Computed values

crystal & symmetry & case & theory & volume [Å³/atom] & observed \\
\hline
Mg5S4Se & No. 160 & - & PBE & 24.4 & - \\
marcasite-type ruthenium diarsenide & No. 58 & -1.5% uniaxial strain along [010] & PBEsol & 16.4 & unstrained RuAs2 (Pnnm): volume = 16.61 Å³/atom (diffraction) \\
PtP2 & P-3m1 & - & PBE+D3(BJ) & 14.5 & PtP2 (Pa-3): volume = 15.40 Å³/atom (diffraction) \\
GaP & R-3m & - & GFN1-xTB (tight binding) & 23.6 & GaP (F-43m): volume = 20.24 Å³/atom (diffraction) \\